Simulation summary

Within PET-OMat-S (machine-learned potential), Mo₂NiPt [P4/mmm] (remark: without LO-TO splitting) is found to have a highest zone-center phonon of 207 cm-1.
chalcopyrite cadmium tin arsenide [I-42d] (uniaxially strained by +2% along [110]) was studied in LDA (remark: without LO-TO splitting), where its highest zone-center phonon equals 225 cm-1.
Within r2SCAN+D3(BJ), H₂O₆Sb₂Zr [P-3m1] (remark: without LO-TO splitting) is found to have a highest zone-center phonon of 2040 cm-1.
Measurements on unstrained AlSb (F-43m) find a highest zone-centre phonon of 319 cm⁻¹ (infrared reststrahlen reflectivity). Within PBEsol, aluminum antimonide [P6₃/mmc] ((0001) biaxial strain, ε = +2%) (remark: without LO-TO splitting) is found to have a highest zone-center phonon of 304 cm-1.
Ga4In [C2/m] was studied in r²SCAN (remark: without LO-TO splitting), where its highest zone-center phonon equals 224 cm-1.
Experiment gives In2O3 (cubic bixbyite, Ia-3) at ambient pressure a highest zone-centre phonon of 636.2 cm⁻¹ (single crystal, 10 K, Raman spectroscopy). Within LDA, indium(III) oxide [P6₃/mmc] (P = 4 GPa) (remark: without LO-TO splitting) is found to have a highest zone-center phonon of 642 cm-1.
Within r²SCAN, CoGe₂Ir [Pmn2₁] (uniaxially strained by -2% along [010]) (remark: without LO-TO splitting) is found to have a highest zone-center phonon of 287 cm-1.
Al₂AsB₃N₄ [Imm2] was studied in PET-OMAD-S (machine-learned potential) (remark: without LO-TO splitting), where its highest zone-center phonon equals 972 cm-1.
Cl₆Fr₂GaTl [Fm-3m] (fixed Fr₂TlInCl₆ cell) was studied in r²SCAN (remark: without LO-TO splitting), where its highest zone-center phonon equals 269 cm-1.
Within r²SCAN, AuInNi [Imma] (remark: without LO-TO splitting) is found to have a highest zone-center phonon of 247 cm-1.
Within PBEsol, In₂PdZn₃Zr₂ [P-4m2] (remark: without LO-TO splitting) is found to have a highest zone-center phonon of 211 cm-1.
Within MACE-MPA-0 (machine-learned potential), CSi3 [R-3m] (remark: without LO-TO splitting) is found to have a highest zone-center phonon of 619 cm-1.
Within PBE0+SOC, BiF₆Ga [R-3] ((11-20) biaxial strain, ε = +0.5%) (remark: without LO-TO splitting) is found to have a highest zone-center phonon of 603 cm-1.
cubic antiperovskite Ba₃OSn was studied in r²SCAN (remark: without LO-TO splitting), where its highest zone-center phonon equals 169 cm-1.
Within r²SCAN, C15 Cr₂Nb (+1.6% strain along the [001] axis, no transverse cell relaxation) (remark: without LO-TO splitting) is found to have a highest zone-center phonon of 396 cm-1.
Within MACE-MPA-0 (machine-learned potential), CGe₃Si₃Ta [R3m] (remark: without LO-TO splitting) is found to have a highest zone-center phonon of 444 cm-1.